First-principles data

- RuRhCo2 in R-3m: MACE-MPA-0 (machine-learned potential) volume 12.8 Å³/atom
- Ga₄PAs₂Sb in No. 38, uniaxial strain ∥ [010]: -2%: PET-MAD-S 1.6 (machine-learned potential) volume 23.4 Å³/atom
- zincblende cadmium sulfide, (111) biaxial strain, ε = -1.5%: Stillinger-Weber (force field) volume 24.3 Å³/atom; vs experimental value: unstrained CdS (F-43m): volume = 24.81 Å³/atom (diffraction)
- CdHgPCl in Pmm2, +1.2% biaxial strain in the (010) plane: PBE+D3(BJ) volume 28.6 Å³/atom
- lanthanum oxide in No. 191, (0001) biaxial strain, ε = +2%: PBE volume 24.1 Å³/atom; vs experimental value: unstrained La2O3 (Ia-3): volume = 18.62 Å³/atom (diffraction)
- Ni₂Co₃Fe₂ in No. 107, uniaxial strain ∥ [110]: +2.4%: MEAM (force field) volume 11.3 Å³/atom
- NiTiSi₄ in No. 22, at 20 GPa: PBE volume 11.9 Å³/atom
- Sc2AsPO8 in I-4m2: PBE volume 11.5 Å³/atom
- Zr₂Hf₅N₇ in No. 12, (010) biaxial strain, ε = +2%: PBE volume 12.2 Å³/atom
- 2H-gold: PBEsol (remark: doubtful) volume 17.0 Å³/atom; vs experimental value: volume = 17.77 Å³/atom (diffraction)
- Cs2NaYCl6 in P4/mmm, P4/mmm order with 33% unlike pairs: PBEsol volume 31.2 Å³/atom; vs experimental value: Cs2NaYCl6 (Fm-3m): volume = 30.97 Å³/atom (diffraction)
- GaAlP2 in R3m, at 1.5 GPa: revPBE+D3(BJ) volume 19.5 Å³/atom
- AlGaMn₄B₄ in No. 65, (010) biaxial strain, ε = -1%: MACE-MPA-0 (machine-learned potential) volume 9.1 Å³/atom
- rock-salt HfC in Fm-3m: PET-MAD-S 1.6 (machine-learned potential) volume 12.5 Å³/atom
- Ti₂SnPb₃O₉ in No. 123: r²SCAN volume 12.7 Å³/atom
- Mo₄SSe₇ in No. 156: r²SCAN+D3(BJ) volume 20.1 Å³/atom
- orthorhombic perovskite potassium niobate: PET-MAD-S 1.6 (machine-learned potential) volume 13.1 Å³/atom; vs experimental value: volume = 12.94 Å³/atom (diffraction)
- Co₂RuSi₆ in No. 164, uniaxial strain ∥ [0001]: -3%: PBEsol volume 13.1 Å³/atom
- In₃P₂As in No. 156, (0001) biaxial strain, ε = -1.5%: GFN1-xTB (tight binding) volume 26.6 Å³/atom
- NbLiNCl in No. 187: PBE+D3(BJ) volume 12.7 Å³/atom
- barium oxide in No. 129: rev-vdW-DF2 (remark: doubtful: two programs disagree under rev-vdW-DF2) volume 20.1 Å³/atom
- SnZrPb₂O₆ in No. 123: PET-MAD-S 1.6 (machine-learned potential) volume 14.0 Å³/atom
- scandium iodide in No. 162: PET-OMAD-S+D3(BJ) (machine-learned potential) volume 33.3 Å³/atom
- WHfO₅ in No. 6: PBEsol volume 13.6 Å³/atom